Calculated properties

DFT-r2SCAN gives ZrTaNb2N4 (space group Pmm2) an electron-phonon coupling constant λ of 0.436 and an electrons' mean free path at 300 K of 4.971 nm.

DFT-r2SCAN predicts that tetragonal Pt2CoAl3 (space group P4/mmm, #123) (uniaxial strain ∥ [110]: -1.5%) (remark: without LO-TO splitting) has a top optical phonon of 364 cm-1.

DFT-r2SCAN gives stannite-type CuMn2InSe4 (-2.25% biaxial strain in (001), no Poisson relaxation) (remark: without LO-TO splitting) a top optical phonon of 247 cm-1.

r2SCAN+SOC gives hexagonal YAuSn (space group P63mc, #186) a volume of 23 Å³/atom. In experiments on it, the volume is 22.87 Å³/atom (diffraction).